DFT results

A neutral S vacancy (next to 1 Mo and 2 Re) in MoReS2Te2 [Imm2] (24-atom cell, from the pure elements) was studied in PET-MAD-S 1.6 (machine-learned potential), where its formation enthalpy equals 3.47 eV.
Within DFT (PBEsol), the (11-20) hexagonal N2 Nb1 Ta1 surface [P-6m2, no. 187] (t_film = 8.8 Å) is found to have a mean nearest-neighbour distance of 2.140 Å, a distance between the top and bottom atomic planes of the slab of 7.159 Å and a shortest interatomic contact of 2.035 Å.
Within RPBE, the (110) face of tetrataenite (NiFe) (t_film = 7.0 Å) is found to have a magnetic moment of 1.69 μB per atom.
zinc-blende ZnS was studied in PBEsol+D3, where its polycrystalline longitudinal sound velocity equals 5.973 km/s, its transverse sound velocity v_t of the polycrystalline aggregate equals 3.030 km/s and its Θ_D (elastic) equals 378.6 K. In the lab, it shows a longitudinal speed of sound of 5.38 km/s (sphalerite, isotropic polycrystalline average), a transverse speed of sound of 2.776 km/s (295 K, Voigt-Reuss-Hill average of measured elastic constants) and a Debye temperature of 315 K (zincblende).
Within r²SCAN+rVV10, monoclinic S4 Sn1 V1 [C2/m, no. 12] is found to have a magnetic moment of 0.17 μB per atom.
Au2In4AgSn3 [Amm2] was studied in PET-OMAD-S (machine-learned potential), where its formation energy per atom equals -0.02 eV per atom.
Sc3InN4 [C2/m] was studied in WC, where its calculated maximum gap around the Fermi energy equals 0.734 eV and its calculated energy gap between occupied and unoccupied states equals 0.734 eV.
Within PET-OMAD-S (machine-learned potential), tetragonal Bi4 Cd1 S8 Zn1 [I-4, no. 82] is found to have a transverse sound velocity v_t of the polycrystalline aggregate of 1.824 km/s and a Θ_D (elastic) of 206.6 K.
the (11-20) rhombohedral Be4 Cd1 S3 Se2 surface [R3m, no. 160] (t_film = 5.4 Å) was studied in DFT (PBEsol), where its electron affinity equals 3.88 eV.
P-site As in tetragonal niobium phosphide [I4₁md, no. 109] (1 in every 18 substituted) was studied in DFT (PBEsol) (remark: doubtful), where its calculated energy gap between occupied and unoccupied states equals 0.000 eV.
Within DFT-LDA, the (001) tetragonal N3 Nb1 Ti2 surface [I4/mmm, no. 139] (t_film = 12.8 Å) is found to have a calculated electronic band gap of 0.00 eV.
A two-dimensional crystal of monoclinic Bi3 Sb1 Te6 [Cm, no. 8] (1 ML) was studied in HSEsol, where its ionization potential (IP) equals 5.67 eV.
the (001) monoclinic Al2 Ga1 surface [C2/m, no. 12] (t_film = 18.8 Å) was studied in DFT (PBE), where its γ_surf equals 0.67 J/m2.
trigonal As1 In2 Sb1 [P3m1, no. 156] was studied in DFT (PBE), where its calculated electronic band gap equals 0.00 eV. Experiment gives InAs0.50Sb0.50 (alloy, zinc blende, F-43m) a band gap of 0.11 eV (film, 5 K, magneto-infrared transmission).
NaLiNb2O6 [R3] was studied in HSE06 hybrid DFT (remark: doubtful: it includes the strain energy of another functional's geometry), where its NaNbO₃–LiNbO₃ mixing energy (R-3 endmembers as reference) equals 9.808 meV per atom.
monoclinic Cr1 H1 V1 [Cm, no. 8] was studied in DFT (PBE), where its volume per atom equals 9.0 A^3/atom.
Within DFT (PBE), Sn-site Sb in trigonal C2 Ge2 Si3 Sn1 [P3m1, no. 156] (1 in every 4 substituted) is found to have a density of states within about 0.4 eV of the Fermi energy of 0.169 states/eV per atom.
the (110) orthorhombic S4 Sn1 Zr1 surface [Imma, no. 74] (t_film = 10.2 Å) was studied in DFT (PBE), where its electron affinity equals 5.24 eV.
the (010) monoclinic zirconium titanate surface [Pc, no. 7] (t_film = 14.9 Å) was studied in WC, where its calculated electronic band gap equals 2.96 eV. Measurements on bulk ZrTiO4 (alloy, Pbcn) find a band gap of 3.65 eV (diffuse reflectance at room temperature).
Within DFT-LDA, a neutral missing Mo atom (site 4 of 4) in monoclinic Mo4 S6 Se1 Te1 [Cm, no. 8] (calculated in a cell of 24 atoms) is found to have a calculated energy gap between occupied and unoccupied states of 0.000 eV.
Within r2SCAN meta-GGA, the (100) surface of Ge5Si [Imm2] (4.0 Å film, hydrogen-capped) is found to have an ionization potential (IP) of 5.16 eV.
Within PBE+D3(BJ), a two-dimensional crystal of trigonal Mo1 Se1 Te1 [P3m1, no. 156] (1 ML) is found to have a mean nearest-neighbour distance of 2.596 Å, a height difference Δz between the highest and lowest atoms of 3.494 Å and a lattice parameter a of 3.387 Å.
Within DFT (PBE), the (11-20) rhombohedral Al1 N2 Y1 surface [R3m, no. 160] (t_film = 5.1 Å) is found to have an ionization potential (IP) of 3.54 eV.
Within DFT (PBE), titanium nitride is found to have a formation energy per atom of -1.69 eV per atom. In experiments on it, the formation enthalpy is -338.1 kJ/mol (298 K).